Computed values

At the r²SCAN level, Ga3AlP4 [I-42m] shows a total (electronic + ionic) dielectric constant of 10.9.

According to r²SCAN, tetragonal Ba2 Cu1 O2 Se1 [P4/mmm, #123] (for T = 300 K) has a median free path ℓ of the phonons that carry heat of 15 nm, a median heat-carrier speed of 2.2 km/s and a median τph (heat carriers) of 7.2 ps.

According to r²SCAN, I-Cu2WS4 [I-42m] (remark: signs depend on the cell's orientation) has a d14 (SHG) of 26.3 pm/V.

At the HSE06 with spin–orbit coupling level, electrons in Ba2InNbO6 [Fm-3m] shows an absolute Seebeck coefficient S(T = 600 K) at doping level N = 1e+18 cm⁻³ of -810 μV/K, an absolute Seebeck coefficient S(T = 600 K) at doping level N = 1e+19 cm⁻³ of -612 μV/K, an absolute Seebeck coefficient S(T = 600 K) at doping level N = 1e+20 cm⁻³ of -414 μV/K and an absolute Seebeck coefficient S(T = 600 K) at doping level N = 1e+21 cm⁻³ of -218 μV/K.

According to r²SCAN+U, CaW2O2(PO4)2 [Fddd] (remark: has imaginary modes; without LO-TO splitting) has a maximum zone-center phonon frequency (no LO-TO splitting) of 1131 cm^-1.

At the r²SCAN+rVV10 level, orthorhombic Ba1 S4 Tm2 [Pnma, #62] (for T = 600 K) shows a phonon frequency at 50% of cumulative κ_lat (grain size 100 nm) of 53 cm^-1 and a phonon frequency at 90% of cumulative κ_lat (grain size 100 nm) of 111 cm^-1.

According to r²SCAN+rVV10, β-AuSe [C2/m] (remark: without LO-TO splitting) has a maximum zone-center phonon frequency (no LO-TO splitting) of 227 cm^-1.

At the r²SCAN level, hexagonal tricalcium silicate [P6₃mc, #186] shows a gravimetric heat capacity at constant volume (298 K) of 0.733 kJ/(kg K).

At the HSE06 with spin–orbit coupling level, holes in orthorhombic Ba1 Cl1 O3 V1 [Pnma, #62] shows an absolute Seebeck coefficient S(T = 300 K) at doping level N = 1e+18 cm⁻³ of 721 μV/K, an absolute Seebeck coefficient S(T = 300 K) at doping level N = 1e+19 cm⁻³ of 522 μV/K, an absolute Seebeck coefficient S(T = 300 K) at doping level N = 1e+20 cm⁻³ of 323 μV/K and an absolute Seebeck coefficient S(T = 300 K) at doping level N = 1e+21 cm⁻³ of 121 μV/K.

At the r²SCAN level, MgO [P63/mmc] shows a single-axis rms displacement u_rms (Mg, 298 K) of 0.064 Å and a single-axis rms displacement u_rms (O, 298 K) of 0.064 Å.

According to r²SCAN+rVV10 and r²SCAN, SrAu2GeS4 [I222] (remark: signs depend on the cell's orientation) has a piezoelectric matrix element e14 (stress-charge form) of 0.33 C m⁻², a piezoelectric matrix element e25 (stress-charge form) of 0.15 C m⁻² and a piezoelectric matrix element e36 (stress-charge form) of 0.95 C m⁻².

According to r²SCAN, trigonal calcium borophosphate [P3₁21, #152] (remark: has imaginary modes; without LO-TO splitting) has a maximum zone-center phonon frequency (no LO-TO splitting) of 1225 cm^-1. Experiment gives it a highest zone-centre phonon of 1230 cm⁻¹ (powder, FTIR absorption).

At the HSE06 with spin–orbit coupling level, trigonal S1 Sb2 Sn2 Te4 [P3̄m1, #164] shows a ratio of a-axis electrical conductivity to relaxation time at 300 K without doping of 0.053 ×10¹⁸ per Ω m s, a ratio of a-axis electrical conductivity to relaxation time at 600 K without doping of 0.51 ×10¹⁸ per Ω m s, a ratio of a-axis electrical conductivity to relaxation time at 900 K without doping of 1.8 ×10¹⁸ per Ω m s, a σcc/τ at zero doping and T = 300 K of 0.014 ×10¹⁸ per Ω m s, a σcc/τ at zero doping and T = 600 K of 0.14 ×10¹⁸ per Ω m s and a σcc/τ at zero doping and T = 900 K of 0.73 ×10¹⁸ per Ω m s.

According to HSE06 with spin–orbit coupling, monoclinic In2 Se1 Te2 [Cc, #9] has a relaxation-time-normalized electrical conductivity of the undoped crystal at 900 K of 0.00036 ×10¹⁸ per Ω m s.

At the HSE06 with spin–orbit coupling level, electrons in YTeO3(NO3) [Cmce] (remark: The electrons are so heavy that they may hop rather than move in bands, which the calculation assumes) shows an absolute Seebeck coefficient S(T = 600 K) at doping level N = 1e+18 cm⁻³ of -791 μV/K, an absolute Seebeck coefficient S(T = 600 K) at doping level N = 1e+19 cm⁻³ of -592 μV/K, an absolute Seebeck coefficient S(T = 600 K) at doping level N = 1e+20 cm⁻³ of -394 μV/K and an absolute Seebeck coefficient S(T = 600 K) at doping level N = 1e+21 cm⁻³ of -194 μV/K.

At the r²SCAN level, monoclinic La1 O4 Y1 [Cm, #8] shows a mean onsite force constant of the lanthanum atoms of 232 N/m, a mean onsite force constant of the yttrium atoms of 206 N/m and a mean onsite force constant of the oxygen atoms of 167 N/m.

According to r²SCAN with spin–orbit coupling, holes in orthorhombic Bi1 La3 O7 [Cmcm, #63] has an absolute Seebeck coefficient S(T = 300 K) at doping level N = 1e+18 cm⁻³ of 615 μV/K, an absolute Seebeck coefficient S(T = 300 K) at doping level N = 1e+19 cm⁻³ of 418 μV/K, an absolute Seebeck coefficient S(T = 300 K) at doping level N = 1e+20 cm⁻³ of 227 μV/K and an absolute Seebeck coefficient S(T = 300 K) at doping level N = 1e+21 cm⁻³ of 84 μV/K.

At the HSE06 level, tavorite-type NaFe(SO₄)F shows a high-frequency relative permittivity of 2.48, an index of refraction (n) of 1.57, a double refraction of 0.032, an electronic zero-frequency reflectivity R(0) of 0.050 and an electronic polarizability volume of 7.54 Å³ per formula unit.

According to r²SCAN with spin–orbit coupling, trigonal barium disilicide (remark: The undoped crystal's own electrons and holes change the coefficient by 10 μV/K or more up to 10²¹ per cm³ at 300 K, up to 10²¹ at 600 K and up to 10²¹ at 900 K, and the second set's often at heavier doping and lower temperature too. Those values, of which some even have their sign reversed, hang on the overlap, and on giving electrons and holes the same relaxation time. r2SCAN can close a real gap. HSE06 gives these bands no gap) has a Seebeck coefficient S (undoped, DOS scattering, 300 K) of -5 μV/K, a Seebeck coefficient S (undoped, DOS scattering, 600 K) of -14 μV/K and a Seebeck coefficient S (undoped, DOS scattering, 900 K) of -22 μV/K.

According to r²SCAN, tetragonal ordered MgSe₀.₅S₀.₅ [I4̄2d, #122] has a total (electronic + ionic) dielectric constant of 6.5.

At the HSE06 with spin–orbit coupling level, HfS2 [P63/mmc] shows a Seebeck coefficient S (undoped, DOS scattering, 900 K) of -368 μV/K.

According to r²SCAN, tetragonal Ge1 K2 O6 U1 [P4₂/m, #84] (remark: without LO-TO splitting) has a maximum zone-center phonon frequency (no LO-TO splitting) of 841 cm^-1.

According to r²SCAN, Sc3SiS2 [Immm] has a phonon energy at 50% accumulation of the 77 K electrical resistivity of 21 meV.

At the r²SCAN with spin–orbit coupling level, AgInTeSe [I212121] (remark: The undoped crystal's own electrons and holes change the coefficient by 10 μV/K or more up to 10¹⁸ per cm³ at 600 K and up to 10¹⁹ at 900 K, and the second set's often at heavier doping and lower temperature too. Those values, of which some even have their sign reversed, hang on the gap, and on giving electrons and holes the same relaxation time. r2SCAN usually makes a gap too narrow. HSE06 gives these bands a gap of 0.81 eV) shows a σcc/τ at zero doping and T = 300 K of 0.00081 ×10¹⁸ per Ω m s, a σcc/τ at zero doping and T = 600 K of 0.086 ×10¹⁸ per Ω m s and a σcc/τ at zero doping and T = 900 K of 0.50 ×10¹⁸ per Ω m s.